Calculated properties

Formula  Symmetry  System  Method  Volume per atom [Å³/atom]  experimental value
Ni$_{3}$CoO$_{4}$  #221  -  r2SCAN  9  -
Cu3O4  Fd-3m  -  PBE  10  -
Rb$_{2}$CuAgC$_{4}$  #139  -  r2SCAN  26  -
Na2BeH4  Fddd  -  PBE  11  -
orthorhombic FeGaO$_{3}$  -  -  r2SCAN  10  -
FePO$_{4}$  #5  -  r2SCAN  18  FePO4 (P3121): volume 13.62 Å³/atom (173 K, diffraction)
NiRuSe$_{4}$  #14  -  r2SCAN  18  -
MgCl$_{2}$·2H$_{2}$O  #12  -  rev-vdW-DF2  13  volume 12.65 Å³/atom (298 K, diffraction)
CaCO$_{3}$  #155  -  r2SCAN  12  CaCO3 (R-3c): volume 12.26 Å³/atom (diffraction)
LiMnCl$_{3}$  #161  -  r2SCAN  20  -
Mn$_{7}$Rh$_{3}$  #109  -  r2SCAN  14  -
LiAgF$_{4}$  #14  -  r2SCAN  12  -
CaVHO$_{2}$  #123  -  HSE06  11  -
Na$_{6}$Mn$_{5}$Se$_{8}$  #5  -  r2SCAN  25  -
Ni$_{2}$PdCl$_{6}$  #164  -  HSE06  24  -
HfIrSe$_{4}$  #10  -  r2SCAN  24  -
9R-BaRuO3  R-3m  -  r2SCAN  14  volume 13.78 Å³/atom (diffraction)
Li$_{2}$BeGeO$_{4}$  #14  -  r2SCAN+rVV10  9  -
La3Ru4Cu2Ga9  Cmmm  -  r2SCAN  18  -
RbUS2  R-3m  -  PBE  28  -
Fe$_{3}$O$_{2}$(BO$_{3}$) ludwigite  #55  -  r2SCAN+U  10  volume 9.94 Å³/atom (diffraction)
KMgP  #194  non-spin-polarized  r2SCAN  27  -
TmOs3B2  P6/mmm  -  PBE  13  -
Ti$_{3}$VAlSiC$_{2}$  #156  -  r2SCAN  13  -